DFT results

ruthenium aluminum silicide (RuAl₂Si) in C2/m by r2SCAN meta-GGA -> average volume per atom 14.7 A^3/atom
Mn3ReO8 in P-3m1 by r2SCAN meta-GGA -> average volume per atom 10.3 A^3/atom
NiSc₂SbO₆ in R3̄ by r²SCAN+U+rVV10 -> average volume per atom 12.3 A^3/atom
bismuth zirconium oxide (Bi₂ZrO₅) in Pnma by r²SCAN+rVV10 -> average volume per atom 14.4 A^3/atom
scandium gallium antimonide (ScGaSb₂) in P2/m by r²SCAN+rVV10 -> average volume per atom 26.7 A^3/atom
Sc₃Ti₂Co₂Pd₁₃ intermetallic in P4/mmm by r2SCAN meta-GGA -> average volume per atom 15.0 A^3/atom
Hf₂SBr₂ in P6₃/mmc by r²SCAN+D4 -> average volume per atom 21.5 A^3/atom
NiAs-type IrTe by r2SCAN meta-GGA -> average volume per atom 20.3 A^3/atom [experiment: volume 18.09 Å³/atom (diffraction)]
Zr₂Co₃RhIn₂ intermetallic in Pn3̄m by r2SCAN meta-GGA -> average volume per atom 16.1 A^3/atom
PtSi₂P₄ in Pca2₁ by r²SCAN+rVV10 -> average volume per atom 18.6 A^3/atom
TaTcO4 in I41md by HSE06 hybrid DFT -> average volume per atom 11.3 A^3/atom
bismuth scandium oxide (BiSc₂O₅) in Pc by r²SCAN+rVV10 -> average volume per atom 12.7 A^3/atom
strontium zinc nickel oxide (SrZnNiO₃) in Pmmm by r²SCAN+U -> average volume per atom 11.9 A^3/atom
calcium ruthenium oxide (Ca₃RuO₆) in R3̄ by r2SCAN meta-GGA -> average volume per atom 13.7 A^3/atom
bismuth aluminum telluride (BiAl₃Te₆) in P1̄ by r²SCAN+rVV10 -> average volume per atom 33.5 A^3/atom
Mn₂Al₃ intermetallic in P4₁32 by r2SCAN meta-GGA -> average volume per atom 14.0 A^3/atom